1. AlHS2 [Cc]: DFT-r2SCAN volume 19.4 Å³ per atom
2. Nb₄CoBe [P4/mbm, No. 127]: DFT-r2SCAN volume 15.1 Å³ per atom
3. HfIrSn₄ [P4/nbm, No. 125]: DFT-PBEsol volume 21.5 Å³ per atom
4. orthorhombic AgSCN: DFT-r2SCAN volume 20.2 Å³ per atom; vs lab value: volume = 20.16 Å³/atom (diffraction)
5. BaGe5 [Imma]: DFT-r2SCAN volume 23.8 Å³ per atom; vs lab value: volume = 23.24 Å³/atom (293 K, diffraction)
6. cubic BaTiO₃ [Pm3̄m, No. 221]: r2SCAN+rVV10 volume 12.6 Å³ per atom; vs lab value: volume = 12.86 Å³/atom (diffraction)
7. CsZr(OH)5 [Cm]: DFT-r2SCAN volume 11.4 Å³ per atom
8. KY₂S₃ [P3̄m1, No. 164]: r2SCAN+rVV10 volume 23.8 Å³ per atom
9. Zr3O [P6322]: DFT-r2SCAN volume 18.0 Å³ per atom; vs lab value: Zr3O (R-3c): volume = 17.83 Å³/atom (diffraction)
10. Tb2ZnSb4 [P-4m2]: r2SCAN+rVV10 volume 26.0 Å³ per atom
11. PdP [P6₃/mmc, No. 194]: DFT-r2SCAN volume 15.6 Å³ per atom
12. SrNiAl₂O₆ [P3̄1m, No. 162]: r2SCAN+U volume 12.0 Å³ per atom
13. TlCuSe2 [I-42d]: DFT-r2SCAN volume 25.7 Å³ per atom; vs lab value: volume = 24.81 Å³/atom (diffraction)
14. LiBaCl₃ [Imma, No. 74]: PBE0 volume 24.2 Å³ per atom
15. TiBrF3 [Cmc21]: rev-vdW-DF2 volume 18.6 Å³ per atom
16. YTe₂ [P4/nmm, No. 129]: r2SCAN+rVV10 volume 28.9 Å³ per atom
17. ThCoB4 [Cmmm]: DFT-r2SCAN volume 10.6 Å³ per atom
18. YAl₂Ge₂ [P3̄m1, No. 164]: DFT-r2SCAN volume 20.7 Å³ per atom; vs lab value: volume = 20.52 Å³/atom (diffraction)
19. Sr2HgAs2 [Cmc21]: r2SCAN+rVV10 volume 28.4 Å³ per atom
20. Zn₂SnGeN₄ [Pmn2₁, No. 31]: DFT-r2SCAN volume 12.3 Å³ per atom
21. SnS₂ [Fd3̄m, No. 227]: r2SCAN+rVV10 volume 23.2 Å³ per atom
22. LiMg₂Ga [Fm3̄m, No. 225]: DFT-PBE volume 18.6 Å³ per atom; vs lab value: volume = 17.72 Å³/atom (diffraction)
23. Ga₆PbSi₄ [R3̄c, No. 167]: DFT-r2SCAN volume 19.0 Å³ per atom
24. NaLaCd2O4 [C2/c]: DFT-r2SCAN volume 14.2 Å³ per atom